Calculated properties

We ran SCAN+rVV10 on Rh4NiCu (P3m1) and found that its net spin moment is 0.39 μ_B/atom.
We ran HSE on NaAg$_2$AlF$_6$ (Fm-3m) (under an applied pressure of 3 GPa) and found that its average volume per atom is 12.3 A^3/atom.
We ran GGA-PBEsol on Cu$_3$Ga (Fm-3m) and found that its average volume per atom is 12.2 A^3/atom.
When Ge$_3$Cl$_2$Br$_4$ (P-3m1) (biaxially strained by +3.6% in the (0001) plane) is calculated with HSE, the calculated band-gap energy is 2.93 eV.
We ran GGA-PBEsol on uranium nitride chloride (P4/nmm) (+1% axial strain in the [001] direction) and found that its cell length a is 3.807 Å, its c lattice constant is 7.039 Å, its density is 9.359 g/cm^3, its mean NN distance is 2.504 Å, its minimum first-shell coordination distance d$_{min}$ of Cl is 3.060 Å and its first-shell Cl bond distance (max.) is 3.274 Å. Experiment gives unstrained UNCl (P4/nmm) a = 3.979, c = 6.811 Å.
When ZrRu$_2$N (P4/nmm) is calculated with r²SCAN, the DOS near E$_F$ (about ±0.2 eV) is 0.709 states/eV per atom, the spin polarisation near the Fermi level is -19.05 % and the max. atomic spin moment m$_s$ is 0.957 μB.
When TaCo$_4$Al$_5$ (P4/mmm) (biaxially strained by +1% in the (001) plane) is calculated with GGA-PBEsol, the average volume per atom is 12.4 A^3/atom.
We ran GGA-PBEsol on MnCo$_2$Pt$_8$ (C2/m) (biaxially strained by -3% in the (100) plane) and found that its first-shell Mn bond distance (max.) is 2.784 Å and its strain component in the direction normal to (100) is 3.694 %.